We ran rigid-ion Morse (force field) on GeSiO4 in Cmmm (uniaxially strained by +2.4% along [001], zero transverse strain) and found that its lowest optical phonon at the zone centre (negative if imaginary) is 90.85 cm⁻¹.
When tetragonal perovskite BaTiO3 (+1.5% equibiaxial strain in (001)) is calculated with DFT (PBEsol), the calculated smallest direct gap is 2.011 eV. Experimentally, unstrained BaTiO3 (tetragonal, P4mm) has a smallest direct gap of 3.13 eV (single crystal, 298 K, from k^2 extrapolation, optical absorption edge).
When a two-dimensional structure of HfSeO (isotropic in-plane strain of +0.5%) is calculated with HSE06@PBE (remark: doubtful), the ionization energy is 3.94 eV.
We ran SevenNet-l3i5 (machine-learned potential) on CsKSn2Br6 in P4/mmm and found that its formation energy is -1.28 eV per atom.
We ran DFT (r2SCAN) on AgGaSeTe in P4mm (remark: doubtful) and found that its density of states within about 0.2 eV of the Fermi level is 0.501 states/eV per atom.
We ran PET-OMat-S+D3(BJ) (machine-learned potential) on PF5 in I4/m and found that its elastic constant C44 is 14.44 GPa and its Poisson's ratio (Hill average) is 0.237.
We ran DFT (PBE) on the niobium molybdenum telluride NbMoTe4 in P-6m2 ((0001) in-plane biaxial strain of +3.6%, no out-of-plane cell relaxation) and found that its density of states within about 0.2 eV of the Fermi level is 0.543 states/eV per atom.
We ran DFT (PBE) on δ-WN (uniaxial strain ε = -0.8% along [1-100]) and found that its volume is 10.3 Å³ per atom. Experimentally, unstrained WN (P-6m2) has a volume of 10.23 Å³/atom (diffraction).
We ran optB88-vdW on Sc2Se2Te in R3m and found that its calculated band gap is 0.49 eV.
We ran DFT (PBEsol) on the tantalum selenide Ta2Se5 in Pmmn (remark: without LO-TO splitting) and found that its highest zone-center phonon is 345 cm⁻¹.
When the tin chloride SnCl4 in P2/c is calculated with PBE+D3(BJ), the electron effective mass is 0.74 electron masses.
We ran vdW-DF-cx on YGa3N4 in Pc (on the lattice of InGa3N4) and found that its electron effective mass is 0.21 electron masses.
When GeSi7C8 in P3m1 (uniaxial strain ε = -0.75% along [0001]) is calculated with GFN1-xTB (tight binding), the hole mass (harmonic mean over directions) is 1.107 m_e, the energy relative to the unstrained cell is 0.852 meV/atom and the uniaxial stress, positive in tension is -3.205 GPa.
We ran DFT (PBE) on the Mn-Ga-Pb compound Mn5Ga3Pb2 in Cmcm and found that its lattice constant a is 4.455 Å, its lattice constant b is 12.99 Å and its lattice constant c is 11.74 Å.
When hexagonal HfRuP is calculated with revPBE, the formation energy is -1.04 eV per atom.
We ran PBE+D3(BJ) on MoSeTe in P63mc and found that its lowest optical phonon at the zone centre (negative if imaginary) is 31.37 cm⁻¹.